IrSb (P63/mmc) | phonons alone in r2SCAN, at 300 K | mean free path of electrons at 300 K in r2SCAN 4.7 nm
Li2AlBS4 (I-4, #82) | r2SCAN meta-GGA | depth of absorption at 30.4 nm by TDDFT 291.9 nm | depth of absorption at 58.4 nm by TDDFT 19.3 nm | reflectance at 30.4 nm by TDDFT 0.22 % | reflectance at 58.4 nm by TDDFT 9.3 % | depth of absorption at 30.4 nm over that at 58.4 nm 15.1
SnS2 (tin disulfide) (C2/m, #12) | HSE06+D3 | magnetic moment 0.0 μB per atom
Nd3AgSiSe7 (P63) | r2SCAN+rVV10 (remark: 4f moments left out) | magnetic moment 0.0 μB per atom
calcium metaborate(I) | r2SCAN meta-GGA | static dielectric constant 7
MgZrN2 (R-3m, #166) | r2SCAN meta-GGA | Fröhlich coupling α of the electrons 0.95 | binding of the electrons' large polaron 76.1 meV | mean energy of the longitudinal polar phonons 79 meV | electronic permittivity behind the polarons 7.69 | static permittivity behind the polarons 49.2
Ba4Ti3SnO12 (R3m, #160) | r2SCAN+rVV10 | formation energy -3.3 eV per atom
Pd2AgCd (I4/mmm, #139) | DFT (PBEsol) | formation energy -0.3 eV per atom
ordered Mg0.75Zn0.25O (I4/mmm, #139) | r2SCAN, averaged at 300 K | mean hole mass 0.86 mₑ
Sr2NBr (strontium nitride bromide) (R-3m, #166) | r2SCAN+rVV10 | formation energy -1.6 eV per atom
L21 ScNi2Ga | r2SCAN meta-GGA | volume 13 Å³ per atom; vs lab value: volume = 13.67 Å³/atom (diffraction)
HfTi2Se2S4 (Cm) | r2SCAN+D4 | formation energy -1.5 eV per atom